HSE06 hybrid DFT run on A15 Nb₃In finished: volume = 18 Å³/atom; vs expt.: volume = 18.64 Å³/atom (diffraction)
r²SCAN+SOC run on Ba2Sr3Pd (Immm) finished: volume = 51 Å³/atom